DFT results

formula & space group & system & experimental value & method & volume per atom [Å³/atom] \\
\hline
Hg2S2O7 & P2 & - & - & r2SCAN meta-GGA & 18.8 \\
SrTeF6 & P2_1/c & - & - & r2SCAN meta-GGA & 16.5 \\
CoInSn2 intermetallic & P-3m1 & - & - & r2SCAN meta-GGA & 21.3 \\
KAlBi intermetallic & I4_1/amd & - & - & r2SCAN meta-GGA & 40.2 \\
VCr3Ni3 intermetallic & P2_1/m & spin-unpolarized & - & r2SCAN meta-GGA & 11.1 \\
Fe4CoIr3 intermetallic & Im-3m & - & - & r2SCAN meta-GGA & 13.2 \\
In2GeS5 & C2/m & - & - & r2SCAN meta-GGA & 23.1 \\
Sc24Ru12Cd5Zn7 & P4mm & - & - & r2SCAN+rVV10 & 17.8 \\
ZrCuSbO5 & P2_1/c & - & - & r2SCAN+rVV10 & 11.6 \\
Fe4Pd intermetallic & I4/mmm & - & - & r2SCAN meta-GGA & 12.6 \\
FeSeF7 & P-3m1 & - & - & r2SCAN+U+rVV10 & 14.9 \\
Ni2Pd2Pt intermetallic & I4/mmm & - & - & r2SCAN meta-GGA & 13.4 \\
cesium lithium magnesium hydride (CsLiMgH4) & I4/mmm & - & - & r2SCAN meta-GGA & 14.1 \\
CoNi2Zn2P2S2 & R-3m & - & - & r2SCAN+rVV10 & 15.3 \\
In2RuO5 & C2/c & - & - & r2SCAN meta-GGA & 11.8 \\
BaCdAs2 & Imm2 & - & - & HSEsol & 26.5 \\
BaSb2Te4 & R-3m & - & - & HSEsol & 34.3 \\
HgWI6 & P-1 & - & - & r2SCAN+rVV10 & 39.2 \\
La2NaSb3O11 & Pn-3 & - & - & r2SCAN meta-GGA & 12.9 \\
cupric phosphide & P2_1/c & spin-unpolarized & - & r2SCAN+rVV10 & 13.5 \\
ScSi2O6 & P-1 & - & - & r2SCAN meta-GGA & 12.2 \\
V2GaSn intermetallic & Cmmm & - & - & r2SCAN meta-GGA & 18.9 \\
Bi2PoTe2 & R-3m & - & - & rev-vdW-DF2 & 35.5 \\
BiNi3O6 & R-3m & - & - & r2SCAN+U+rVV10 & 10.0 \\
antimony(III,V) oxide & Cc & - & SbO2 (Pna21): volume = 12.90 Å³/atom (diffraction) & r2SCAN meta-GGA & 18.0 \\
CaB2TeO6 & P1 & - & - & r2SCAN meta-GGA & 12.3 \\
actinium germanide (Ac5Ge8) & Fdd2 & - & - & HSE06 hybrid DFT & 28.0 \\
InAlSn3N4 & Pm & - & - & r2SCAN+rVV10 & 19.9 \\
AgAu6Zn2Al & P21 & - & - & r2SCAN+rVV10 & 16.4 \\
NiGeIrO6 & P312 & - & - & r2SCAN+U & 10.3 \\
CdOI2 & P-1 & - & - & r2SCAN+rVV10 & 27.9 \\
barium lanthanum gallium arsenide (BaLa2Ga2As4) & C2/c & - & - & r2SCAN meta-GGA & 27.7 \\